First-principles data

compound & space group & case & expt. & theory & remark & result \\
\hline
alpha-CaSiN$_{2}$ & - & - & - & PBEsol ΔSCF, scaled to measurement & - & estimated position of the lowest-energy 4f–5d absorption of trivalent cerium 2.60 eV \\
MgZn2Be3Te6 & C2 & - & - & a search for surface states (r2SCAN+rVV10) & may differ on a face or cut of like energy & calculated band gap of the surface at the semilocal level 2.21 eV \\
trigonal LaSr$_{2}$N$_{2}$Cl & P$\bar{3}$m1, No. 164 & - & - & DFT (r2SCAN) & - & enthalpy of formation -1.62 eV atom⁻¹ \\
Ac2O3 & I-42d & - & - & DFT (r2SCAN) & - & incompressibility 87 GPa \\
chalcopyrite ZnSiAs$_{2}$ & I$\bar{4}$2d, No. 122 & (110) facet, sites: 1 & - & RPA, on RPBE's structures & - & CO adsorption energy E$_{ads}$ calculated within the random-phase approximation (RPA) -0.08 eV \\
orthorhombic BiSr$_{4}$LiTe$_{3}$ & Pmmn, No. 59 & - & - & r2SCAN+rVV10 & - & total magnetic moment per atom 0.00 μB/atom \\
tetragonal TlIr$_{2}$As$_{2}$ & I4/mmm, No. 139 & - & - & DFT-PBEsol & - & total magnetic moment per atom 0.00 μB/atom \\
γ-GaSe & - & - & GaSe (P63/mmc): volume = 24.24 Å³/atom (diffraction) & vdW-DF-cx & - & atomic volume 24.5 Å³ per atom \\